First-principles data

Crystal & Space group & Case & lab value & Method & Result \\
\hline
cubic perovskite BaMoO3 & Pm-3m, No. 221 & at 15 GPa & - & GGA-PBE & average DOS within approximately ±0.2 eV of the Fermi level 0.352 states/eV per atom \\
HfO2 & P42/nmc & +0.75% biaxial strain in the (001) plane & unstrained HfO2 (P21/c): volume = 11.53 Å³/atom (diffraction) & GGA-PBE & atomic volume 11.5 Å^3/atom \\